Computed values

When AlHO2 (Cmc21) is measured, the volume is 8.16 Å³/atom (diffraction). Within r2SCAN+rVV10, AlHO$_2$ (space group Cmc2$_1$, orthorhombic) is found to have a mean atomic volume of 8 Å^3/atom. Within DFT (r2SCAN), the Y-Hg-Sn compound YHgSn$_2$ (space group P4/mmm, tetragonal) is found to have a mean atomic volume of 25 Å^3/atom.